Simulation summary

* 3C-SiC (F-43m): Tersoff (force field) volume 10.4 Å^3/atom [lab value: volume 10.35 Å³/atom (diffraction)]